We ran r²SCAN+rVV10 on K2PbTe2 (Cmc21) and found that its bulk elastic modulus is 15 GPa.
When Mg2Ir5B2As (P4/mbm) is calculated with r²SCAN, the bulk elastic modulus is 230 GPa.
When PdSn3 (Cmce) is calculated with GGA-PBEsol, the bulk elastic modulus is 77 GPa.
When ZrTa2C3 (P-3m1) is calculated with r²SCAN, the bulk elastic modulus is 301 GPa.
When Pt2InSe3 (P-3m1) is calculated with r²SCAN+rVV10, the bulk elastic modulus is 63 GPa.
Experimentally, Ca3AlSb3 (Pnma) has a bulk modulus of 39.1 GPa (polycrystal, 300 K, ultrasonic sound velocities). When Ca3AlSb3 (Pnma) is calculated with r²SCAN, the bulk elastic modulus is 41 GPa.
We ran r²SCAN+U+rVV10 on Mg3Cr8SbF48 (P-1) and found that its bulk elastic modulus is 24 GPa.
When LiNi3Ga4 (R-3m) is calculated with r²SCAN, the bulk elastic modulus is 137 GPa.